Ba(VO)2(PO4)2 (P21/c): theory against experiment

Volume. Calculations give 13.07 Å³/atom with r2SCAN+U. In the lab it is 13.01 Å³/atom (diffraction).